[r2SCAN] CdTl6Zr (P4/mmm): volume per atom = 26.6 Å3/atom
[r2SCAN+rVV10] Ag2HgO2 (P21/c): volume per atom = 16.5 Å3/atom [measured: Ag2HgO2 (P43212): volume 16.05 Å³/atom (diffraction)]